Computed values

Al1 Ba2 O5 Y1 (space group P21/m, No. 11)
functional: DFT (r2SCAN)
computed band gap: 4.19 eV

MnPtGe (space group F-43m)
functional: DFT (r2SCAN)
volume: 17.5 Å³/atom

orthorhombic zinc germanium nitride, temperature: 300
functional: hybrid DFT (HSE06)
lattice thermal conductivity in its best direction at 300 K by the Boltzmann equation in HSE06: 68.10 W/(m K)
mean lattice thermal conductivity with one isotope of each element at 300 K by the Boltzmann equation in HSE06: 69.67 W/(m K)
share of the heat-carrying phonons' scattering that is by four-phonon collisions at 300 K by the Boltzmann equation in HSE06: 3.5 %
free path beyond which half of the heat is carried at 300 K by the Boltzmann equation in HSE06: 464.6 nm
lattice thermal conductivity along a at 300 K by the Boltzmann equation in HSE06: 62.62 W/(m K)
lattice thermal conductivity along b at 300 K by the Boltzmann equation in HSE06: 63.28 W/(m K)

InMoSe2 (space group P63/mmc)
functional: DFT-PBEsol
net magnetic moment: 0.00 μB/atom

Cu2 Si1 Te3 (space group Cc, No. 9)
functional: DFT (r2SCAN)
formation energy: -0.11 eV/atom

Ac2 Cu2 O5 (space group Ima2, No. 46)
functional: r2SCAN+U
density: 8.63 g/cm³
energy above competing phases: 48 meV/atom

tellurium dioxide (space group Pca21, No. 29)
functional: harmonic phonons in HSE06+D3 (as a correction to r2SCAN+rVV10's)
lowest optical phonon at Γ (negative if imaginary) by HSE06: 68 cm⁻¹
highest phonon at Γ without the LO shift by HSE06: 792 cm⁻¹
lowest phonon among the waves that double the cell (negative if imaginary) by HSE06: 19 cm⁻¹
most imaginary phonon (negative, or 0 if there is none) by HSE06: 0 cm⁻¹
top of the phonon spectrum by HSE06: 844 cm⁻¹
mean phonon frequency by HSE06: 341 cm⁻¹
measured: TeO2 (P43212): highest zone-centre phonon 786 cm⁻¹ (single crystal, 85 K, Raman scattering)

K2 S3 Se1 Sn1 Sr1 (space group Cc, No. 9)
functional: DFT (r2SCAN)
computed least direct gap: 2.66 eV

Ba5 Nb3 O13 Zr1 (space group I4mm, No. 107), spin-orbit: if heavy
functional: DFT (r2SCAN)
phonon-limited resistivity at 300 K along the best direction: 20.35 μΩ cm
ratio of the highest to the lowest resistivity by direction: 19.70
phonon-limited resistivity at 77 K by Ziman's formula in r2SCAN, with any correction for spin-orbit coupling: 2.00 μΩ cm
rise of the phonon-limited resistivity with temperature at 300 K in r2SCAN, with any correction for spin-orbit coupling: 0.473 % per K
Drude lifetime of the electrons at 300 K in r2SCAN, with any correction for spin-orbit coupling: 18.3 fs
plasma energy in r2SCAN, with any correction for spin-orbit coupling: 3.00 eV

CaAl2Si2-type BaCd2As2 (space group P-3m1), temperature: 300, bands: hse06, doping: 19
functional: Boltzmann transport at a constant relaxation time (r2SCAN's bands fitted to HSE06's, with spin-orbit coupling)
Seebeck coefficient with 10¹⁹ holes per cm³ at 300 K from the bands alone: 205 μV/K
conductivity mass with 10¹⁹ holes per cm³ at 300 K: 0.39 mₑ
complexity factor with 10¹⁹ holes per cm³ at 300 K: 1.3
peak power factor with holes at 300 K for 10 fs: 4.9 μW/(cm K²)
peak power factor with holes at 300 K for 10 fs along the best axis: 5.0 μW/(cm K²)
ratio of the best axis's peak power factor with holes at 300 K to the worst axis's at that doping: 1.1

PdPtSe2 (space group P42/m), (120) surface
functional: DFT (r2SCAN)
surface energy: 0.82 J/m2

zinc hexafluorogermanate (space group R-3, No. 148)
functional: hybrid DFT (HSE06)
complexity factor of the electrons in HSE06: 1
electron mass in HSE06, in the lightest direction: 0.50 mₑ
electron mass in HSE06, in the heaviest direction: 0.57 mₑ
assured complexity factor of the electrons in HSE06: 1
assured density-of-states mass of the electrons in HSE06: 0.53 mₑ

F1 N2 Ti2 (space group I4/mmm, No. 139)
functional: DFT (r2SCAN)
density: 4.51 g/cm³
energy above competing phases: -27 meV/atom
cohesive energy: 6.28 eV/atom
states at Fermi level: 0.39 per eV per atom

Li1 N2 Ta1 (space group I-42d, No. 122)
functional: DFT (r2SCAN)
bulk modulus: 80 GPa

Bi1 Cs2 O6 V1 (space group Pnma, No. 62)
functional: DFT (r2SCAN)
net magnetic moment: 0.00 μB/atom

Be2 O8 V2 Zn1(0001) surface (space group P-3, No. 147)
functional: DFT (r2SCAN)
surface energy: 0.68 J/m2